sX-LDA predicts that Ag3PO4 (P-43n) (-1.6% uniaxial strain along [001]) has a calculated band gap of 1.85 eV. r²SCAN gives Al4CO4 (Cmc21) a calculated band gap of 4.36 eV. r²SCAN+D3(BJ) predicts that ZrP2O6H2 (P-3m1) (in the unit cell of ZrP2O6F2) has a bulk modulus of 28 GPa. HSE gives Ag2InSbSe4 (Fmm2) an energy relative to the ordered I-4 structure of -20.80 meV atom⁻¹. optPBE-vdW predicts that KBeP (P63/mmc) (remark: without LO-TO splitting) has a highest phonon wavenumber at q = 0 (without LO–TO splitting) of 588 cm-1. r²SCAN+rVV10 predicts that Sn5S2Se4Te4 (P3m1) has a formation energy of -0.30 eV atom⁻¹. HSE predicts that ZrNbZn6 (Amm2) (remark: doubtful: it includes the strain energy of another functional's geometry) has an energy relative to the ordered P4/mmm structure of 1.486 meV atom⁻¹. GGA-PBEsol predicts that MgMnCo2 (R-3m) (in the unit cell of MgMnRh2) (remark: doubtful) has a mean nearest-neighbour (NN) spacing of 2.587 Å and a mean distance d_avg of the 8 nearest atoms from the Co site of 2.615 Å. HSE06+D3(BJ) predicts that VSe2 (P-3m1) (↑↓↑↓ spin stacking of (10-10) planes) has a maximum local spin moment of 1.261 μB. GGA-PBEsol gives CoAg (P21/m) a V/N of 13.8 Å^3/atom. r²SCAN+D3(BJ) predicts that C4H3N3 (Pc) (under uniaxial strain of +1.5% in the [001] direction) has a V/N of 10.4 Å^3/atom. As measured, unstrained C4H3N3 (Pc) has a volume of 10.74 Å³/atom (158 K, diffraction). LDA predicts that ZrW4Se10 (P-3m1) (remark: doubtful: it includes the strain energy of another functional's geometry) has a formation energy of -0.44 eV atom⁻¹. PBEsol+SOC predicts that Na6CdSn2 (C2/m) (at 2 GPa) has a mean density of states in a window of roughly ±0.2 eV centred on E_F of 0.158 states/eV per atom. LDA gives ReZrSe4 (Cmmm) (remark: doubtful: it includes the strain energy of another functional's geometry) a formation energy of -0.46 eV atom⁻¹. GGA-PBEsol predicts that In2SnI4 (C2/m) has a hole conductivity effective mass (directional harmonic mean) of 0.619 m_0. vdW-DF predicts that P4Se3 (R-3m) has a V/N of 23.4 Å^3/atom. WC gives ordered Si0.5Ge0.5 (P-4m2) (+1.5% (100) biaxial strain) a calculated band gap of 0.22 eV. Measurements on Si0.5Ge0.5 (alloy, amorphous) find an optical gap of 1.45 eV (film, hydrogenated a-Si,Ge:H, about 50 at.% Ge, glow discharge, Tauc plot). r²SCAN gives TiPtRu2Si4 (Pm) a mean distance d_avg of the 10 nearest atoms from the Ru site of 2.662 Å. r²SCAN+rVV10 predicts that As4Se2S3 (C2/c) (-3.6% uniaxial strain along [100], other dimensions held) has a strong-absorption edge at α = 10 × 10⁴ cm⁻¹ of 1.805 eV, a R(589 nm) of 37.31 %, a real refractive index (589 nm) of 3.886, a real refractive index (193 nm) of 1.954 and an extinction coefficient κ (λ = 193 nm) of 1.852. LAK gives ordered Zr0.75Ti0.25Se2 (P-43m) (remark: doubtful) an electron effective mass of 0.90 m_0. rSCAN gives ordered ScTe0.5S0.5 (P4/mmm) (in the unit cell of Sc2TeSe) a mean density of states in a window of roughly ±0.2 eV centred on E_F of 0.733 states/eV per atom and an average Fermi velocity of 5.248 10⁵ m/s. LDA gives Cd2Ge3 (C2/m) a mean density of states in a window of roughly ±0.2 eV centred on E_F of 0.442 states/eV per atom. HSE predicts that Pt2Al (I4/mmm) has a mean density of states in a window of roughly ±0.2 eV centred on E_F of 0.258 states/eV per atom and an average Fermi velocity of 12.10 10⁵ m/s. PET-OMat-S (machine-learned potential) predicts that SrHg2Ga2 (P4/nmm) (biaxially strained by +2% in the (110) plane, cell otherwise fixed) has a ΔE vs. the undeformed cell of 5.581 meV atom⁻¹ and a mean in-plane stress σ_∥ (positive = tensile) of 1.693 GPa. CHGNet 0.3.0 (machine-learned potential) predicts that Sr2CuWO6 (I4/m) (biaxially strained by +1.5% in the (100) plane, cell otherwise fixed) has a ΔE vs. the undeformed cell of 4.105 meV atom⁻¹ and a mean in-plane stress σ_∥ (positive = tensile) of 3.235 GPa. GGA-PBEsol predicts that In2S3 (Cm) has an electron effective mass of 0.24 m_0. r²SCAN gives Ti2SiMoC4 (P3m1) (-1% (0001) biaxial strain) a V/N of 12.2 Å^3/atom. MACE-MPA-0 (machine-learned potential) predicts that VMnFeMg (F-43m) has a lowest ω_opt(Γ) (< 0 if imaginary) of 159.2 cm-1. PET-OMat-S (machine-learned potential) gives ScCsSe2 (R-3m) (remark: without LO-TO splitting) a highest phonon wavenumber at q = 0 (without LO–TO splitting) of 254 cm-1. MACE-MPA-0 (machine-learned potential) gives Ca2NiAu3Ga4 (P-4m2) a lowest ω_opt(Γ) (< 0 if imaginary) of 13.28 cm-1. SevenNet-0 (machine-learned potential) gives TiVPt14 (Imm2) a lowest ω_opt(Γ) (< 0 if imaginary) of 26.14 cm-1. LDA gives Pb2Pt2SSe3 (P4mm) a mean density of states in a window of roughly ±0.2 eV centred on E_F of 0.381 states/eV per atom.